Within DFT (PBEsol), Sc3InN4 (11-20) (R-3m) (6.4 Å thin film) is found to have a surface energy of 2.36 J/m2. Neutral interstitial Cu in CuAu-type CuInSe2 (calculated in a cell of 32 atoms) was studied in r²SCAN+D4, where its calculated gap between filled and empty levels equals 0.000 eV. AgAl (11-20) (R-3m) (10.2 Å thin film) was studied in DFT (PBEsol), where its mean distance to the nearest neighbour equals 2.721 Å, its distance between the film's outermost nuclei equals 8.613 Å and its shortest distance between two atoms equals 2.683 Å. Within DFT (LDA), Sc5N4P (001) (I4/m) (4.8 Å thin film) is found to have an electron affinity of 4.16 eV. Within DFT (PBEsol), Sn3Si5 (P1) is found to have a lattice constant a of 4.098 Å, a lattice constant b of 7.152 Å and a lattice constant c of 7.207 Å. Within DFT (PBE), BaMgC2O6 (R-3m) is found to have a calculated band gap of 4.06 eV. Within HSE06@PBE, Y2S3 (Pbcn) is found to have a calculated band gap of 3.08 eV. When Y2S3 (monoclinic, P21/m) is measured, the band gap is 2.58 eV. CaFCl (11-20) (P6_3/mmc) (9.8 Å thin film) was studied in DFT (PBEsol) (remark: doubtful: it includes the strain energy of another functional's geometry), where its surface energy equals 0.60 J/m2. Within SevenNet-0 (machine-learned potential), Co2PdNi (Pmmm) (remark: without LO-TO splitting) is found to have a highest zone-center phonon of 258 cm-1. A 2D slab of 3R-MoSe2 (5 ML) was studied in PET-OMat-S+D3(BJ) (machine-learned potential), where its cleavage energy equals 0.56 J/m2. Within DFT (PBE), a C dopant on a P site in GaAl3P2Sb2 (P-4m2) (1-in-8 replacement) is found to have a calculated widest gap near the Fermi level of 0.355 eV and a calculated gap between filled and empty levels of 0.000 eV. zincblende AlAs (F-43m) was studied in vdW-DF-C09, where its volume equals 23.4 Å³/atom. When it is measured, the volume is 22.67 Å³/atom (diffraction). CuPt-ordered Ga2PAs (11-20) (5.9 Å thin film) was studied in HSE06@PBE, where its calculated band gap equals 0.86 eV. Measurements on bulk Ga2PAs (alloy, F-43m) find a band gap of 2.0 eV (300 K). Within DFT (LDA), Sn2SSeTe2 (P3m1) is found to have a density of states within about 0.4 eV of the Fermi level of 0.392 states/eV per atom. A neutral Se vacancy (next to 2 Sc and 2 Zr) in Sc2ZrAs2Se2 (Pmmm) (28-atom cell, chemical potentials of the pure elements) was studied in MACE-MPA-0 (machine-learned potential), where its formation energy equals 2.49 eV. SnSiO4 (I4_1/a) was studied in PBE+D3, where its calculated band gap equals 1.74 eV. Ga2AlAs3 (010) (Imm2) (6.0 Å thin film) was studied in DFT (PBEsol), where its electron affinity equals 5.05 eV. Within rVV10, a neutral Hf vacancy in Ti3HfCN3 (P4/mmm) (calculated in a cell of 32 atoms) is found to have a density of states within about 0.4 eV of the Fermi level of 0.337 states/eV per atom. zincblende InAs (F-43m) was studied in HSE06+D3(BJ), where its calculated widest gap near the Fermi level equals 0.236 eV and its calculated gap between filled and empty levels equals 0.236 eV. When it is measured, the band gap is 0.35 eV (zincblende, 300 K). TaMoSe4 (C2/m) was studied in PBE+D3(BJ), where its mean spacing of the layers equals 6.278 Å. NbWMo (010) (Fmm2) (4.5 Å thin film) was studied in DFT (PBEsol), where its mean distance to the nearest neighbour equals 2.598 Å, its distance between the film's outermost nuclei equals 2.320 Å and its shortest distance between two atoms equals 2.526 Å. The (100) surface of TiBrCl (P4/nmm) (6.9 Å film) was studied in DFT (PBEsol), where its ionization potential equals 4.01 eV. Within DFT (r2SCAN), Bi2SSeTe (R3m) is found to have a hole mass (harmonic mean over directions) of 0.138 m_e. A sheet of VCrCl6 was studied in DFT (PBEsol), where its magnetic moment equals 0.62 μB/atom.